formula, symmetry, system, measured, theory, atomic volume [Å3/atom]
wurtzite cadmium monosulfide, P63mc, -, volume 25.12 Å³/atom (diffraction), vdW-DF-C09, 25.2
YZr4O9, P1, external pressure of 5 GPa, -, r2SCAN+D3(BJ), 11.9
NbW4TiC6, P-6m2, -, -, PET-OMat-S (machine-learned potential), 10.8
V7Cr, I4/mmm, -, -, LDA, 12.3
TlAsS2, R3m, -, TlAsS2 (P21/c): volume 25.61 Å³/atom (diffraction), r2SCAN, 23.2
InZn, I41/amd, -, -, PBEsol, 19.9
Sn2CGe, Fmm2, -, -, BEEF-vdW, 26.7
Nb4C2SeSTe2, Cm, +0.5% biaxial strain in the (100) plane, -, r2SCAN+D3(BJ), 18.1
GaInAsSb, P3m1, -, -, rVV10, 30.4
CsRhTe2, R-3m, -, -, PBEsol0, 29.5
MgCd2Zn4O7, Cm, +0.5% (001) biaxial strain, -, r2SCAN, 10.7
bismuth thiobromide, P3m1, -, BiSBr (Pnma): volume 26.00 Å³/atom (diffraction), rev-vdW-DF2, 29.8
LaYTl2Te4, P2/m, -, -, PBEsol, 34.5
ScGaAl2N4, Cmmm, under uniaxial strain of -0.75% in the [100] direction, -, PBEsol, 9.3
Be2CuAlTe4, I-42m, -, -, HSE06, 24.9
chalcopyrite cadmium silicon diarsenide, I-42d, -, -, r2SCAN, 24.0